orthorhombic SiC (space group Imm2) was studied in LDA, where its volume equals 11.1 Å³/atom. Experimentally, SiC (24-layer polytype, R3m) has a volume of 10.37 Å³/atom (diffraction).
Within MACE-MPA-0 (machine-learned potential), the (100) face of tetragonal MgHg2 (space group I4/mmm) (slab thickness = 9.8 Å) is found to have a surface energy of 0.45 J/m2.
Within LAK, Co2P (space group P-62m) is found to have a magnetic moment of 0.58 μB/atom.
A neutral Al-on-Y antisite (site 1 of 2) in YAlO3 (space group R3) (40-atom cell, from the pure elements) was studied in PET-OMat-S (machine-learned potential), where its formation energy equals 3.21 eV.
The (11-20) surface of NiZnInSb (space group P3m1) (4.2 Å film) was studied in GGA-PBE, where its surface energy equals 0.70 J/m2.
rhombohedral GaAlPSb (space group R3m) was studied in PBEsol+D3(BJ) (remark: doubtful: the gap is so narrow that the bands may be inverted), where its electron effective mass equals 0.14 m_e.
The (0001) face of hexagonal close-packed Ru (slab thickness = 6.4 Å) was studied in AM05, where its surface energy equals 2.92 J/m2.
orthorhombic Ni8As6BiSb (space group Fmm2) was studied in GGA-PBE, where its mean distance from Sb to its 6 nearest neighbours equals 2.552 Å.
The (010) face of orthorhombic WP2 (space group Cmc2_1) (slab thickness = 5.6 Å) was studied in GGA-PBE, where its work function equals 5.01 eV.
Within GGA-PBEsol, a neutral V_Ti center (site 1 of 2) in rhombohedral BaSrTi2O6 (space group R3m) (30-atom supercell) (remark: doubtful) is found to have a largest spin moment on one atom of 0.790 μB.
Within PBEsol+D4, the (110) surface of ZnCdO2 (space group P4/mmm) (4.6 Å film) is found to have a work function of 4.71 eV.
monoclinic Na3BSe3 (space group C2/c) was studied in r²SCAN, where its volume equals 23.3 Å³/atom.
Within GGA-PBEsol, the (11-20) face of hexagonal MnTe (space group P6_3/mmc) (slab thickness = 8.1 Å) is found to have a density of states within about 0.4 eV of the Fermi level of 1.026 states/eV per atom, a spin polarisation near the Fermi level of -30.32 % and a largest spin moment on one atom of 2.995 μB.
The (111) surface of L12 FeNi3 (space group Pm-3m) (6.0 Å film) was studied in GGA-PBEsol, where its density of states within about 0.2 eV of the Fermi level equals 0.998 states/eV per atom and its largest spin moment on one atom equals 2.911 μB.
The (110) face of orthorhombic Zn3SO2 (space group Cmc2_1) (slab thickness = 15.5 Å) was studied in GGA-PBE, where its mean distance to the nearest neighbour equals 2.043 Å, its distance between the film's outermost nuclei equals 14.36 Å and its shortest distance between two atoms equals 1.902 Å.
Within GGA-PBEsol, the (10-10) face of trigonal MgZn5O6 (space group P31m) (slab thickness = 9.7 Å) is found to have a mean distance to the nearest neighbour of 1.923 Å, a distance between the film's outermost nuclei of 8.160 Å and a shortest distance between two atoms of 1.857 Å.
Within PBE+D3, Li2AuSn (space group F-43m) is found to have a density of states within about 0.2 eV of the Fermi level of 0.239 states/eV per atom and a mean Fermi velocity of 11.10 10⁵ m/s.
Within GGA-PBE, the (001) face of orthorhombic TaSi2 (space group Fddd) (slab thickness = 10.8 Å) is found to have a surface energy of 2.22 J/m2.
The (010) surface of AlBNP (space group Cm) (4.6 Å film) was studied in LDA, where its density of states within about 0.2 eV of the Fermi level equals 0.299 states/eV per atom.
Within GGA-PBE, trigonal BeBr2 (space group P3_121) is found to have a lattice constant a of 6.251 Å and a lattice constant c of 7.116 Å.
HfZrBr8 (space group P2) was studied in rev-vdW-DF2 (remark: doubtful), where its electron effective mass equals 5.11 m_e.
Within PET-OMat-S (machine-learned potential), the (100) face of tetragonal LiMnPO4 (space group I-4) (slab thickness = 12.1 Å) is found to have a surface energy of 0.60 J/m2.
Within r²SCAN, the (11-20) face of brizziite (NaSbO3) (slab thickness = 8.0 Å) is found to have an ionization potential of 7.21 eV.
Within HSE06@PBE, a free-standing 2D crystal of rhombohedral PbSiAsSb (space group R3m) (1L) (remark: doubtful) is found to have an ionization potential of 5.04 eV.